Be2PN3 (Cmc21): theory against experiment

Thermal expansion at 300 K. Calculations give 3.753 10⁻⁶/K with DFT-r2SCAN, 3.832 10⁻⁶/K with PET-OMAD-S (machine-learned potential) and 3.702 10⁻⁶/K with DFT-PBEsol. Measurements give 6.5 10⁻⁶/K (323 to 1173 K, high-temperature powder X-ray diffraction under Ar) and 6.57 10⁻⁶/K (323 to 1173 K, high-temperature powder X-ray diffraction).